When Pb3 S4 Se1 Sn2 (I4mm, No. 107) is calculated with PBEsol, the enthalpy of formation is -0.5 eV per atom. We ran r2SCAN+rVV10 on the lanthanum chromium aluminum germanide La₃CrAl₃Ge₂ (P6̄2m, No. 189) (remark: doubtful: it includes the strain energy of another functional's geometry) and found that its enthalpy of formation is -0.6 eV per atom. As measured, TaPd3 (I4/mmm) has a formation enthalpy of -144.4 kJ/mol (direct synthesis calorimetry at 1473 K). We ran r2SCAN+SOC on intermetallic TaPd₃ (Pmmn, No. 59) and found that its enthalpy of formation is -0.5 eV per atom. When a sheet of ThNAt (P4/nmm) (1 layer) is calculated with optB86b-vdW (remark: doubtful: it includes the strain energy of another functional's geometry), the enthalpy of formation is -1.8 eV per atom. We ran PET-OMat-S (machine-learned potential) on the potassium rubidium lithium telluride K₃RbLi₄Te₄ (I4mm, No. 107) and found that its enthalpy of formation is -1.1 eV per atom. When Cd3TeSe2 (C2) is calculated with HSE06 (remark: doubtful: it includes the strain energy of another functional's geometry), the enthalpy of formation is -0.6 eV per atom. When intermetallic MoCr₄ (I4/m, No. 87) is calculated with BEEF-vdW (remark: doubtful: it includes the strain energy of another functional's geometry), the enthalpy of formation is 0.1 eV per atom. We ran PET-OMat-S (machine-learned potential) on WCl3Br (Immm) (remark: doubtful: it includes the strain energy of another functional's geometry) and found that its enthalpy of formation is -0.9 eV per atom. When intermetallic NiCuAl₂ (Fm3̄m, No. 225) is calculated with PET-OMat-S (machine-learned potential), the enthalpy of formation is -0.4 eV per atom. We ran BLYP on Ti4IrCo (P4/mmm) (remark: doubtful: it includes the strain energy of another functional's geometry) and found that its enthalpy of formation is -0.5 eV per atom. We ran r2SCAN on intermetallic Mn₂Fe₂Co₃ (I4/mmm, No. 139) and found that its enthalpy of formation is 0.1 eV per atom. When beryllium diphosphide (C2/c, No. 15) is calculated with AM05 (remark: doubtful: it includes the strain energy of another functional's geometry), the enthalpy of formation is -0.3 eV per atom. When the strontium copper chromium sulfide SrCuCrS₃ (P2₁/m, No. 11) is calculated with r2SCAN, the enthalpy of formation is -1.3 eV per atom. When intermetallic TaRh₂ (Cmmm, No. 65) is calculated with optB88-vdW, the enthalpy of formation is -0.6 eV per atom. We ran LDA on Ba1 Ca2 O1 Sb2 Sr1 (I4mm, No. 107) (remark: doubtful: it includes the strain energy of another functional's geometry) and found that its enthalpy of formation is -1.8 eV per atom. When Al5 As1 Bi3 In1 P2 (P1, No. 1) is calculated with r2SCAN (remark: doubtful: it includes the strain energy of another functional's geometry), the enthalpy of formation is -0.2 eV per atom. We ran MS2 on intermetallic TiAuAl₂ (P4/mmm, No. 123) and found that its enthalpy of formation is -0.5 eV per atom. When TlPtAsO6 (P312) is calculated with HSE06, the enthalpy of formation is -0.9 eV per atom. When PdPt3Ni6 (Pm) is calculated with MS1 (remark: doubtful: it includes the strain energy of another functional's geometry), the enthalpy of formation is -0.1 eV per atom. When intermetallic Sr₃Ru₄Sn₄ (I4̄3m, No. 217) is calculated with r2SCAN+rVV10, the enthalpy of formation is -0.4 eV per atom. When Al1 Ga4 La3 O14 Sn1 (P3, No. 143) is calculated with HSE06, the enthalpy of formation is -2.7 eV per atom. When intermetallic HfRhPdSn (F4̄3m, No. 216) is calculated with LDA (remark: doubtful: it includes the strain energy of another functional's geometry), the enthalpy of formation is -0.7 eV per atom. We ran PBEsol on Zr4NiGa (P4/mcc) and found that its enthalpy of formation is -0.4 eV per atom. We ran BLYP on Cu4 Ge1 Si1 Te6 (Cm, No. 8) and found that its enthalpy of formation is -0.1 eV per atom.